Simulation summary

tetragonal CoRh2Sb by WC -> electronic DOS in a window of about ±0.2 eV centered on the Fermi energy 0.532 states/eV per atom, average Fermi velocity 3.782 10⁵ m/s, spin polarization near the Fermi level -25.03 %, maximum atom-resolved spin moment 1.653 μB; vs measured: ordered moment = 2.24 μB (tetragonal D022 Heusler, single crystal, for Co, 10 K, single-crystal neutron diffraction)
CuSiSr in #194 by r2SCAN meta-GGA -> E_form -0.39 eV per atom
GaBP2 in R3m, +0.5% biaxial strain in the (10-10) plane by PBEsol on HSE06 bands+SOC (remark: doubtful) -> hole mobility μ_h normal to the plane of strain at 300 K 1081 cm2/V·s
Mn6NbTa2V3 in #65 by GGA-PBEsol (remark: doubtful: it relaxed to a cell whose proportions differ from the given one's by over 8%) -> electronic DOS in a window of about ±0.4 eV centered on the Fermi energy 0.500 states/eV per atom, G_VRH 108.7 GPa, Hill-averaged Young's modulus 285.5 GPa, highest Γ-point phonon frequency of the simulation cell 348.3 cm⁻¹, mixing energy relative to NbVMn2 and TaVMn2 in the P4/mmm structure 0.449 meV per atom, Poisson's ratio (Voigt–Reuss–Hill average) 0.313
Pb2S3Sn in #71 by r²SCAN+rVV10 (remark: doubtful: the gap is so narrow that the bands may be crossed or inverted) -> calculated minimum direct energy gap 0.075 eV
BaLa2Mg3 in #123 by HISS (remark: without LO-TO splitting) -> ω_max(Γ) 198 cm⁻¹
Ba5SSe4 in #71 by GGA-PBEsol -> volume per atom 34.6 Å3/atom
Ge2MoSi2Ti in #38 by SOGGA -> electronic DOS in a window of about ±0.2 eV centered on the Fermi energy 0.413 states/eV per atom